DFT results

Sn7Si (P3m1), +1.5% biaxial strain in the (10-10) plane by r2SCAN+D3(BJ)-ATM => elastic strain energy 4.563 meV/atom, half-trace of the in-plane stress tensor (compression negative) 1.425 GPa
PbTaCSn (P3m1) by r2SCAN (remark: doubtful: it includes the strain energy of another functional's geometry) => formation energy per atom 0.5 eV atom⁻¹
CoPtNi₆Si₈ (Pm) by PBEsol => unit cell dimension a 5.132 angstrom, unit-cell parameter b 3.364 angstrom, c-axis length 11.27 angstrom, density 7.094 g/cc, average nearest-neighbor distance 2.276 angstrom, angle β between the conventional lattice vectors a and c 90.26 deg
In3Se2S, sheet by PBEsol (remark: doubtful) => ionization potential (IP) 5.8 eV
α-trisilicon tetranitride, biaxial ε_∥ = -1.5%, (112̄0) plane by PBEsol => ε_zz (z normal to the (112̄0) plane) 1.063 %
AlBNP (P3m1) by GW (G₀W₀@PBE) => calculated band gap 2.2 eV
CrNO₄ (Cmcm) by LDA => volume 12 Å³ per atom
CaMnO2 (C2/m), -1.6% biaxial strain in the (001) plane by PBE => maximum distance from Mn to its first-shell neighbors 2.270 angstrom, ε_zz (z normal to the (001) plane) 1.114 %
Ca2TiSnO6 (Pmm2) by HSE06 => calculated direct band gap 4.978 eV
Bi2O3 (Fd-3m), -0.5% biaxial strain in the (111) plane by r2SCAN+D3(BJ) => volume 17 Å³ per atom [expt.: unstrained Bi2O3 (P-421c): volume = 16.91 Å³/atom (diffraction)]
ordered ZnS₀.₅Te₀.₅ (P3m1), biaxial ε_∥ = -1.5%, (112̄0) plane by PBE+D3(BJ) (remark: doubtful: the gap is so narrow that the bands may be inverted) => hole effective mass (harmonic mean over directions) 0.256 m_0
GaAlAsSb (P3m1) by PBE => elastic Debye temperature θ_D 297.7 K